Calculated properties

compound  space group  functional  remark  result  measured
PS2Sc  C2/c  LAK  doubtful: it includes the strain energy of another functional's geometry  formation energy per atom -0.93 eV atom⁻¹  -
KS8  I4/mmm  DFT-PBEsol  -  formation energy per atom -0.15 eV atom⁻¹  -
Al3Bi3Cd3S2Se  Cm  DFT-r2SCAN  -  formation energy per atom -0.44 eV atom⁻¹  -
S2Sc3Se2  C2/m  r²SCAN+D3(BJ)  -  volume per atom 20.8 Å^3/atom  -
GeP  R-3m  BEEF-vdW  -  volume per atom 23.6 Å^3/atom  GeP (C2/m): volume = 20.75 Å³/atom (90 K, diffraction)
Fe3Mn  Pm-3n  MEAM (force field)  -  B0 148 GPa  -
AuCa2Pd3  R-3m  r²SCAN+rVV10  -  formation energy per atom -0.73 eV atom⁻¹  -
Sr2RuZnO6  I4/m  DFT-HSE06  -  formation energy per atom -1.84 eV atom⁻¹  -